crystal & space group & system & method & remark & result & observed \\
\hline
vanadium nitride & No. 186 & at 9 GPa & BLYP & - & calculated band gap 0.00 eV & VN (NaCl type, Fm-3m) at ambient pressure: band gap = 0 eV (a metal, no gap) \\
Mo6IrPt & Pm-3 & - & DFT-PBE & - & lattice constant a 5.001 Å; density 12.78 g/cm³; mean distance to the nearest neighbour 2.565 Å; shortest distance from Ir to its first shell of neighbours 2.793 Å; longest distance from Ir to its first shell of neighbours 2.793 Å & - \\
PbPdCo2O4 & No. 10 & - & DFT-PBEsol & doubtful & density of states within about 0.2 eV of the Fermi level 0.308 states/eV per atom & - \\
L10 NiFe & No. 123 & - & DFT-r2SCAN & - & volume 11.2 Å³/atom & volume = 11.49 Å³/atom (diffraction) \\
AlB2P2As & No. 156 & +2% biaxial strain in the (10-10) plane & DFT-PBEsol & - & volume 14.9 Å³/atom & - \\
SnBi & Cmce & - & PET-OMat-S (machine-learned potential) & - & formation energy 0.06 eV/atom & - \\
CsGaS2-mC16 & - & -1.2% biaxial strain in the (001) plane & HSE06@PBE & - & calculated smallest direct gap 4.086 eV & - \\
In2CO & No. 187 & - & DFT-PBE & - & density of states within about 0.2 eV of the Fermi level 0.124 states/eV per atom & - \\
W3Mo5N8 & P3m1 & +3% biaxial strain in the (0001) plane & DFT-PBE & doubtful: the average over energy may be far from the value at the Fermi level itself, and can even change the other way & density of states within about 0.4 eV of the Fermi level 0.387 states/eV per atom & - \\
lithium hexafluorozirconate & No. 162 & -0.5% biaxial strain in the (0001) plane & RPBE & doubtful & mean electron effective mass 4.93 m_e & - \\
ZrP2S6 & No. 43 & on the lattice of TiP2S6 & DFT-PBEsol & - & hole mass (harmonic mean over directions) 1.513 m_e & - \\
L12 yttrium trialuminide & - & - & DFT (LDA) & - & formation energy -0.49 eV/atom & YAl3 (P63/mmc): formation enthalpy = -0.481 eV per atom (give or take 0.019, at 298 K, by high-temperature Calvet calorimetry) \\
PtTe & No. 166 & +2% biaxial strain in the (0001) plane & PBE+D3(BJ) & - & strain normal to the (0001) plane -2.384 % & - \\
cobalt pentlandite (Co9S8) & - & -1.5% biaxial strain in the (110) plane & DFT-PBEsol & - & density of states within about 0.4 eV of the Fermi level 0.385 states/eV per atom; energy relative to the unstrained cell 5.219 meV/atom; mean in-plane stress, positive in tension -4.216 GPa & - \\
Pb2ZrSnO6 & No. 25 & -1% biaxial strain in the (001) plane & HSE06@PBE & - & calculated band gap 3.48 eV & - \\
ordered Ga0.5Al0.5N & No. 160 & - & PBE0@PBE & - & calculated band gap 4.43 eV & - \\